First-principles data

At the MS2 level, ScPdSn (space group F-43m) shows a volume of 21.4 Å³ per atom.

At the optB86b-vdW level, AuCu4InSn2 (space group Pmm2) shows a calculated band gap of 0.00 eV.

At the PET-MAD-S 1.6 (machine-learned potential) level, CuGe2Sb3 (space group Imm2) shows a bulk modulus of 50 GPa.

According to r2SCAN, ScTiCu4In2 (space group P4/mmm) has a resistivity from phonons at 300 K (in the basal plane) of 15.05 μΩ cm, a resistivity from phonons at 300 K (along c) of 14.54 μΩ cm, an electron-phonon coupling constant λ of 0.193 and an electrons' mean free path at 300 K of 12.54 nm.

According to OFR2, Ti4RhPd (space group P4/mmm) ((001) in-plane biaxial strain of -1%) has a density of states within about 0.2 eV of the Fermi level of 0.635 states/eV per atom, an energy relative to the unstrained cell of 2.016 meV/atom and a mean in-plane stress, positive in tension of -1.744 GPa.

According to LDA, HgSnAsSb (space group R3m) has a formation energy of -0.02 eV per atom.

According to LDA, Li3AuCl4 (space group R3m) has a hole mass (harmonic mean over directions) of 2.977 m_e.

At the PET-OMat-S (machine-learned potential) level, ordered Ga0.25Al0.75P0.5Sb0.5 (space group P-4m2) (-1% [001] uniaxial strain) shows a volume of 25.0 Å³ per atom.

According to HSE06, ordered In0.5Ga0.5N (space group Cm) (remark: doubtful: it includes the strain energy of another functional's geometry) has an energy of mixing from InN and GaN in the P63mc structure of 59.79 meV/atom.

According to PBEsol, chromium trichloride (space group R-3c) (in the MoCl3 lattice) has a magnetic moment of 0.00 μB per atom. As measured, unstrained CrCl3 (rhombohedral low-temperature phase, R-3) has a saturation moment per atom of 0.75 μB (in a saturating field, 2 K, magnetization).

At the HISS level, Fe3PdB2 (space group Fmm2) shows a magnetic moment of 1.40 μB per atom.

According to PBEsol, WTaN2 (space group P3m1) (in the WMoN2 lattice) has a density of states within about 0.2 eV of the Fermi level of 0.757 states/eV per atom, a mean Fermi velocity of 2.715 10⁵ m/s, a Drude plasma energy (mean over directions) of 4.131 eV, a Drude plasma energy (in the basal plane) of 4.363 eV, a Drude plasma energy (along c) of 3.622 eV and a resistivity times mean free path, ρλ (mean over directions) of 9.548 10⁻¹⁶ Ω m².

According to r2SCAN-L, Zr4Al (space group I4/m) has a formation energy of -0.18 eV per atom.

At the LDA (VWN) level, Au2Al (space group P-62m) shows a density of states within about 0.2 eV of the Fermi level of 0.339 states/eV per atom.

According to PBEsol, TiVW (space group I4mm) has a volume of 14.9 Å³ per atom.

According to r2SCAN, In5Ga2P5As2 (space group R3m) has a volume of 24.9 Å³ per atom.